Formula; Space group; System; lab value; Theory; Remark; Result
HfVN₂; #59; Pmm2 site ordering, fraction of unlike pairs = 50%; -; SevenNet-l3i5 (machine-learned potential); -; energy relative to the P-6m2 order 19.44 meV/atom
YIn₂N₃; #15; (001)-plane biaxial strain: -3%; -; PBE0@PBE; -; calculated smallest direct gap 2.818 eV
Cd₂Ru₂O₇; #227; -; -; GGA-PBE; doubtful: it includes the strain energy of another functional's geometry; formation energy -1.00 eV per atom
MgZnNI; #160; -; -; GGA-PBE; -; "lattice constant a 3.521 Å; lattice constant c 19.59 Å; density 5.461 g/cm³; mean distance to the nearest neighbour 2.410 Å; shortest distance from Zn to its first shell of neighbours 2.186 Å; longest distance from Zn to its first shell of neighbours 2.186 Å"
ordered MoSe₁.₅Te₀.₅; #44; -; -; r²SCAN+D3(BJ); -; longest distance from Se to its first shell of neighbours 2.540 Å
TaNbN2; P-6m2; -; -; PET-MAD-S 1.6 (machine-learned potential); -; volume 10.8 Å³ per atom
Li₂Pb; #227; lattice parameters set to Ga₂Pb values; -; GGA-PBE; -; "mean distance to the nearest neighbour 3.091 Å; mean distance from the Li site to its 6 nearest neighbours 2.922 Å"
FeCoPt₃Ni₃; #25; -; -; PET-OMat-S (machine-learned potential); -; volume 12.9 Å³ per atom
matlockite PbFCl; P4/nmm; -; volume = 20.40 Å³/atom (diffraction); LDA; -; volume 19.0 Å³ per atom
γ-gallium selenide; -; (0001)-plane biaxial strain: +2.4%; unstrained GaSe (R3m): band gap = 2.1 eV (Photoluminescence); HSE06@PBE; -; calculated smallest direct gap 1.059 eV
PtNi₂TeO₆; #146; -; -; GGA-PBE; doubtful; formation energy -0.64 eV per atom
sodalite-type magnesium oxide; -; biaxially strained by -3% in the (001) plane, cell otherwise fixed; -; PET-OMAD-S (machine-learned potential); -; "energy relative to the unstrained cell 20.59 meV/atom; mean in-plane stress, positive in tension -8.015 GPa"
NiGe₂ (nickel digermanide); #64; (001)-plane biaxial strain: -1%; -; SevenNet-0 (machine-learned potential); -; "energy relative to the unstrained cell 1.246 meV/atom; mean in-plane stress, positive in tension -1.312 GPa"
YInN₂; #123; -; -; LDA; without LO-TO splitting; highest zone-center phonon 476 cm⁻¹
SnSSe; P63mc; at 1 GPa; -; LDA; -; density of states within about 0.2 eV of the Fermi level 0.428 states/eV per atom
FeI2; P-3m1; -; -; r²SCAN; -; magnetic moment 0.00 μB per atom
TaTiO₄; #65; -; -; GGA-PBE; -; "density of states within about 0.2 eV of the Fermi level 0.524 states/eV per atom; spin polarisation near the Fermi level 58.06 %; largest spin moment on one atom 0.504 μB"
NiAgIn; #156; +1% axial strain in the [11̄00] direction; -; GGA-PBEsol; -; volume 15.7 Å³ per atom
ZnO; P63mc; -; -; GGA-PBEsol; without LO-TO splitting; highest zone-center phonon 541 cm⁻¹
spinel CuCr₂Se₄; -; -; ordered moment = 2.64 μB (single crystal, for Cr, polarized neutron diffraction); WC; -; "density of states within about 0.4 eV of the Fermi level 0.340 states/eV per atom; spin polarisation near the Fermi level 66.58 %; largest spin moment on one atom 2.625 μB"
TiN (titanium nitride); #225; lattice parameters set to InN values; -; GGA-PBE; -; "density of states within about 0.2 eV of the Fermi level 0.701 states/eV per atom; mean Fermi velocity 4.737 10⁵ m/s"
NaScI₄; -; atomically thin sheet; -; GGA-PBEsol; -; calculated band gap 1.52 eV
Si₇C; #215; (001)-plane biaxial strain: -4.5%; -; r²SCAN; -; "density of states within about 0.2 eV of the Fermi level 0.084 states/eV per atom; energy relative to the unstrained cell 50.69 meV/atom; mean in-plane stress, positive in tension -11.04 GPa"
Pd3Pb2S2; R-3m; +1% uniaxial strain along [11-20]; -; GGA-PBEsol; -; volume 20.2 Å³ per atom